When Mg6SiGe2 (space group Immm) is calculated with HSE06@PBE, the calculated bandgap energy is 0.5 eV. When GeSi2 (space group P3m1) is calculated with PBE, the ΔH<sub>f</sub> is 0.0 eV per atom. When the hexagonal AlInO<sub>3</sub> (10-10) surface (space group P6<sub>3</sub>/mmc) (8.5 Å thick film) is calculated with HSE06@PBE, the calculated bandgap energy is 3.0 eV. We ran MACE-MPA-0 (machine-learned potential) on a neutral Si-on-Co antisite in IrCoSi2 (space group P21) (32-atom cell, from the pure elements) and found that its formation energy E<sub>f</sub> is 2.9 eV. When monoclinic NbMoSe<sub>4</sub> (space group Cm) is calculated with LDA, the density of states N(E) averaged over approximately E<sub>F</sub> ± 0.2 eV is 0.555 states/eV per atom. When neutral arsenic on the phosphorus site (As<sub>P</sub>) in tetragonal Al<sub>2</sub>AsP (space group P-4m2) (calculated in a cell of 32 atoms) is calculated with PBEsol, the average displacement of first-nearest-neighbor atoms away from the defect site is 0.064 Å and the maximum host-atom displacement is 0.064 Å. When the rock-salt MgS (001) surface (space group Fm-3m) (12.9 Å thick film) is calculated with RPBE+D3, the valence band maximum below the vacuum level is 5.4 eV. When the NiAs-type VP (11-20) surface (12.4 Å thick film) is calculated with PBE, the density of states N(E) averaged over approximately E<sub>F</sub> ± 0.2 eV is 0.775 states/eV per atom. We ran PBE on rhombohedral LaAlO3 (space group R-3c) and found that its cell volume per atom is 11 Å3/atom. In experiments on LaAlO3 (R-3c), the volume is 10.85 Å³/atom (diffraction). When a neutral vacant zirconium site (Va<sub>Zr</sub>) in K2NiF4-type Ba<sub>2</sub>ZrO<sub>4</sub> (calculated in a cell of 35 atoms) is calculated with PBE, the net spin magnetisation per cell is 4 Bohr magnetons and the max. atomic spin moment m<sub>s</sub> is 0.537 Bohr magnetons. We ran rev-vdW-DF2 on a sheet of 3R-WS2 (space group R3m) (1 layer) and found that its calculated minimum vertical band gap is 1.897 eV. As measured, bulk WS2 (3R, R3m) has a smallest direct gap of 2.06 eV (77 K, A exciton transition energy, exciton binding not added). We ran LDA on SiGe7 (space group P-43m) and found that its polycrystalline shear wave velocity is 3.299 km s⁻¹ and its elastic-constant Debye temperature T<sub>D</sub> is 390.0 K. When the (100) surface plane of TiO<sub>2</sub> (anatase) (5.7 Å thick film) is calculated with HSE06, the calculated minimum vertical band gap is 4.147 eV. As measured, bulk TiO2 (anatase, I41/amd) has a smallest direct gap of 3.5 eV. When the orthorhombic NiAg<sub>2</sub>Al<sub>5</sub> (110) surface (space group Pmm2) (11.6 Å thick film) is calculated with PBEsol, the density of states N(E) averaged over approximately E<sub>F</sub> ± 0.2 eV is 0.377 states/eV per atom. We ran PBE on In3Al2P3As2 (space group R3m) and found that its cell volume per atom is 25 Å3/atom. We ran r2SCAN on triclinic Cd<sub>8</sub>Zn<sub>4</sub>Se<sub>5</sub>S<sub>3</sub>Te<sub>4</sub> (space group P1) and found that its ΔH<sub>f</sub> is -0.7 eV per atom. We ran PBEsol on tetragonal BaSrNb<sub>2</sub>O<sub>6</sub> (space group P4/mmm) and found that its density of states N(E) averaged over approximately E<sub>F</sub> ± 0.4 eV is 0.246 states/eV per atom. We ran r2SCAN on an aluminum substitutional on germanium (Al<sub>Ge</sub>) (next to 4 Ge) in tetragonal Ge<sub>3</sub>Sn (space group P-4m2) (4.17% Al-doped) and found that its a-axis lattice constant is 4.170 Å, its c-axis length is 5.928 Å, its average nearest-neighbor distance at the 4-coordinate dopant site is 2.496 Å and its change in average atomic volume is 0.026 %. We ran PBEsol on the neutral nitrogen interstitial (N<sub>i</sub>) in cubic Sc<sub>4</sub>Ir<sub>7</sub>Si<sub>6</sub> (space group Im-3m) (34-atom simulation cell, with respect to the elemental phases) and found that its formation energy E<sub>f</sub> is 0.8 eV. When the 4H-ZnS (11-20) surface (9.6 Å thick film) is calculated with PBE, the valence band maximum below the vacuum level is 6.1 eV. In the lab, ZnS (phase not stated) shows an ionisation energy of 7.5 eV. When an atomically thin sheet of epsilon-InSe (1 monolayer) is calculated with optB88-vdW, the valence band maximum below the vacuum level is 6.2 eV. When the (100) surface of GaAlP2 (space group P-4m2) (17.5 Å film) is calculated with SCAN (remark: doubtful: it includes the strain energy of another functional's geometry), the surface energy is 1.0 J m-2. When trigonal In<sub>2</sub>GaAlP<sub>4</sub> (space group P3m1) is calculated with PET-MAD-S 1.6+D3(BJ) (machine-learned potential), the ΔH<sub>f</sub> is -0.4 eV per atom. We ran HSEsol on the monoclinic Sn<sub>2</sub>Sb<sub>2</sub>Te<sub>5</sub> (010) surface (space group Cm) (12.4 Å thick film) and found that its valence band maximum below the vacuum level is 4.9 eV.